[PBEsol] MoGeSi in I4mm, (110) surface, 9.2 Å film: WF = 4.32 eV
[rev-vdW-DF2] Hf2TiC3 in I4/mmm, B substituting for C (next to 5 Hf and 1 Ti), 1 in 15: DOS within ~0.4 eV of EF = 0.182 states/eV per atom
[PBE] ZrSnS4 in I-4m2: atomic volume = 26.4 Å³/atom
[LDA] CSi3(11-20) surface in P3m1, t_film = 5.1 Å: DOS within ~0.2 eV of EF = 0.475 states/eV per atom
[PBE] SnGeSi10 in P1, neutral H at an interstitial site, 24-site supercell: largest displacement of a host atom = 0.542 Å
[PBEsol] Sc3In2N5 in R-3m, neutral Sc vacancy (site 1 of 2), 30-site supercell: average outward breathing displacement of the defect's nearest neighbours = 0.140 Å, largest displacement of a host atom = 0.141 Å
[PBEsol] calcite-type NaNO3, neutral Na vacancy, 40-site supercell: total magnetic moment per cell = 0.999 μ_B, largest local magnetic moment (spin contribution) = 0.050 μ_B
[PBEsol] NbWS2Se2 in P3m1, neutral S vacancy (next to 3 W), 24-atom cell: DOS within ~0.4 eV of EF = 0.437 states/eV per atom
[PBE+D3(BJ)] SnPtS3Se in P3m1, Sb substituting for Pt, under -0.8% of biaxial strain in the (0001) plane (on the ordered crystal's own axes), 25% Sb: a = 3.618 Å, c-axis length = 11.25 Å, mean dopant–neighbour distance over the 6 closest atoms = 2.598 Å, per-atom volume change ΔV/V0 = 1.011 %
[RPBE] PbSi2N4 in I-42d: theoretical max. energy gap near EF = 0.862 eV, theoretical E_LUMO − E_HOMO = 0.850 eV
[PBE] In2AlN3(100) surface in Cmc21, t_film = 5.1 Å: specific surface energy = 1.50 J/m²
[PBE] Ga2Al3 in C2/m, Li replacing Ga, on 1 of 12 sublattice sites: energy of substitution = -0.54 eV
[SevenNet-0 (machine-learned potential)] L10 FePt in P4/mmm, (110) surface, 3.8 Å film: specific surface energy = 1.50 J/m²
[PBE+D4] AlCu in Pmmn: DOS within ~0.2 eV of EF = 0.253 states/eV per atom, average Fermi velocity = 8.416 10⁵ m/s
[HSE06] PbSnO2 in I-4m2: theoretical minimum direct band gap = 1.186 eV
[PBE] AuCu3Sn4(010) surface in C2/m, t_film = 6.4 Å: WF = 4.33 eV
[PBE+D3(BJ)] Au2Hg6SO3 in Pmm2: DOS within ~0.4 eV of EF = 0.353 states/eV per atom
[WC] RhCoNiAl3 in Immm: theoretical band gap Eg = 0.00 eV
[PBEsol] Al7InSb7As in Cm: mean separation ⟨d⟩ between indium and its 4 closest neighbors = 2.765 Å, mean separation ⟨d⟩ between aluminum and its 4 closest neighbors = 2.650 Å
[WC] Sn3PbSe4 in Pm-3m (remark: doubtful: it includes the strain energy of another functional's geometry): E_mix (ref. SnSe and PbSe, both Fm-3m) = 4.240 meV per atom
[GFN1-xTB (tight binding)] W4PS5Se2 in P3m1, dopants close together: pair interaction energy (negative = attractive) = -0.164 eV
[PET-OMat-S (machine-learned potential)] Mn2NiAu(110) surface in P4/mmm, t_film = 8.3 Å: specific surface energy = 1.36 J/m²
[PBE] CaZrNb2O8 in C2: theoretical band gap Eg = 3.20 eV
[PBEsol] Cr3Te4 in C2/m, (110) surface, 3.7 Å film: WF = 4.61 eV [expt.: Cr3Te4 (C2/m): work function = 5.49 eV (film, 7 nm, synchrotron photoemission)]